First-principles data

CsCl-type YMg | r2SCANh | volume 27.9 Å³ per atom; vs lab value: volume 27.37 Å³/atom (diffraction)
KY(TeO3)2 (space group Pnma) | revPBE+D3 | volume 17.3 Å³ per atom; vs lab value: volume 17.39 Å³/atom (298 K, diffraction)
NaSi3BO8 (space group P-1) | r2SCAN, at 300 K with vibrations | volume 11.5 Å³ per atom; vs lab value: volume 11.30 Å³/atom (diffraction)
Ba3Ta2Se9 (space group P21/c) | r2SCAN+rVV10 | volume 28.5 Å³ per atom; vs lab value: volume 28.37 Å³/atom (273 K, diffraction)